Simulation summary

BaTiSi3O9 (P-6c2) was studied in r2SCANh, where its B_0 equals 124 GPa. Experimentally, it has a bulk modulus of 117.9 GPa (benitoite, low-pressure hexagonal, single crystal, single-crystal X-ray diffraction compression). Within optB88-vdW, spinel tin nitride (#227) is found to have a B_0 of 162 GPa. In experiments on it, the bulk modulus is 149 GPa (γ, spinel, equation of state). wolframite-type MgWO4 (P2/c) was studied in vdW-DF3-opt2, under hydrostatic pressure, where its B_0 equals 142 GPa. When MgWO4 (P2/c) is measured, the bulk modulus is 144 GPa (single crystal, high-pressure single-crystal diffraction of Macavei and Schulz). Within BLYP, Reuss's bound, as under hydrostatic pressure, Cs2W3O9(TeO3) (#173) is found to have a B_0 of 32 GPa.